Calculated properties

Bi$_{3}$SbTe$_{6}$ [Cm, no. 8], freestanding sheet, layer count 1 by HSE06@PBE => calculated minimum direct band gap 1.590 eV
alpha-GeSe [Pnma], sheet, 2 layers by GGA-PBEsol => ionization potential (IP) 4.60 eV [measured: GeSe (orthorhombic (GeS-type, Pnma)): ionisation energy 5.47 eV (photoemission)]
ZrTiCN [P4mm, no. 99], carbon-site chlorine (Cl$_{C}$) (next to 5 Ti and 1 Zr), substitution level 1/8 by GGA-PBEsol => ΔE$_{sub}$ 0.55 eV
WTiSi$_{2}$ (tungsten titanium silicide) [P$\bar{6}$m2, no. 187] by GGA-PBE (remark: without LO-TO splitting) => maximum zone-center phonon frequency (no LO-TO splitting) 414 1/cm
anti-CdI2-type Ta$_{2}$C, (10$\bar{1}$0) face, t$_{film}$ = 5.4 Å by GGA-PBE => density of states N(E) averaged over approximately E$_{F}$ ± 0.2 eV 0.959 states/eV per atom
intermetallic CoAl [C2/m, no. 12], neutral aluminum-on-cobalt antisite (Al$_{Co}$), 36-atom supercell by GGA-PBEsol => mean outward NN displacement Δr around the defect 0.044 Å, largest displacement magnitude among host-lattice atoms 0.148 Å
TaNbN (tantalum niobium nitride) [P31m, no. 157] by MACE-MPA-0 (machine-learned potential) => E$_{f}$ -0.89 eV atom⁻¹
Al$_{3}$BiAsSb [No. 156], substitutional lead on the aluminum site (PbAl) (next to 1 As and 3 Sb), 1-in-12 replacement by DFT-LDA => calculated energy separation between the highest filled and lowest empty states 0.000 eV